Compound; Space group; Case; Theory; Remark; Result; measured
aluminum diboride; P6/mmm, no. 191; +1% axial strain along [0001] at fixed cross-section; rSCAN; -; density of states within about 0.2 eV of the Fermi energy 0.118 states/eV per atom; -
LiCuAl2S4; I-4, no. 82; in the LiCuAl2Se4 lattice; LDA; -; static k value 8.9; -
W5Cu; P4/mmm, no. 123; -; r2SCAN+SOC; -; atomic volume 15.2 Å3/atom; -
Ir5Pt3; P4/mmm, no. 123; in the Ir5Rh3 lattice; PBEsol; -; density of states within about 0.2 eV of the Fermi energy 1.170 states/eV per atom; -
Si3As4; Fd-3m, no. 227; -; r2SCAN; -; density of states within about 0.4 eV of the Fermi energy 0.380 states/eV per atom; -
Sn4N; Cmmm, no. 65; -; r2SCAN; -; "mass density 7.032 g/cm3; average nearest-neighbour interatomic distance 2.386 Å; cell parameter a 8.266 Å; b-axis lattice constant 8.442 Å; c-axis length 3.308 Å; average distance from the Sn site to its first coordination shell 2.406 Å"; -
Pd3In; Pm-3m; -; PET-OMAD-S (machine-learned potential); -; lowest optical phonon frequency at Γ (imaginary shown as negative) 120.5 1/cm; -
Sc4GaN5; R-3m; -; LDA; -; calculated min. direct gap 1.218 eV; -
SrCa4CdTe6; C2/m, no. 12; -; PBEsol; -; ΔE_f -1.41 eV per atom; -
SrCuGe2; R-3m, no. 166; -; HISS+SOC; -; "density of states within about 0.2 eV of the Fermi energy 0.238 states/eV per atom; mean Fermi velocity ⟨v_F⟩ 8.682 10⁵ m/s"; -
Hf2GeN; P63/mmc; on the lattice of Ti2GeN; r2SCAN+rVV10; -; density of states within about 0.2 eV of the Fermi energy 0.275 states/eV per atom; -
HfRu3B; Pm-3m, no. 221; -; PBEsol+DMFT; -; "largest local d moment surviving at long times in the paramagnet 0.088 Bohr magnetons; maximum equal-time d-shell moment 1.487 Bohr magnetons; m*/m_band 1.169"; -
MgHg2Zn3S6; Cm, no. 8; -; r2SCAN; -; "⟨ε_∞⟩ 5.892; direction-averaged n(0) 2.427"; -
magnesium germanium nitride; P3m1, no. 156; -; r2SCAN; -; "cell parameter a 3.209 Å; c-axis length 5.352 Å; mass density 4.348 g/cm3; average nearest-neighbour interatomic distance 1.873 Å; min. N–1NN distance 1.757 Å; maximum distance from N to its first-shell neighbors 2.147 Å"; MgGeN2 (Pna21): density = 4.41 g/cm³ (X-ray density, X-ray powder diffraction)
sodium nickelate; P21/c, no. 14; -; r2SCAN+rVV10; -; maximum atom-resolved spin moment 0.863 Bohr magnetons; NaNiO2 (monoclinic Jahn-Teller distorted layered structure, C2/m): ordered moment = 1 μB (powder, for Ni, neutron diffraction)
V4As2CN; P-3m1; -; r2SCAN; -; atomic volume 11.7 Å3/atom; -
Pt4Al3GaGe4; P-43m; -; HSE06; doubtful; density of states within about 0.4 eV of the Fermi energy 0.329 states/eV per atom; -
TaVC; Cm, no. 8; -; r2SCAN+SOC; -; ΔE_f -0.58 eV per atom; -
Ca4Zn; I4/m, no. 87; in the Sr4Zn lattice; optB88-vdW; -; density of states within about 0.2 eV of the Fermi energy 1.018 states/eV per atom; -
MgCuPdAu; Pmmm, no. 47; -; HSE06; -; bulk modulus B 121 GPa; -
SrMg3Ag2; P6/mmm; -; TPSS; doubtful: it includes the strain energy of another functional's geometry; ΔE_f -0.17 eV per atom; -
Sc2Cu3Zn; P-3m1; -; SG4; -; ΔE_f -0.22 eV per atom; -
Ti3CuAl2; P3m1, no. 156; -; PBEsol; -; "second-order elastic constant C33 220.8 GPa; second-order elastic constant C44 49.80 GPa; Voigt-Reuss-Hill Poisson ratio ν_VRH 0.393"; -
Mo3Rh; Immm, no. 71; -; SG4; -; atomic volume 15.0 Å3/atom; -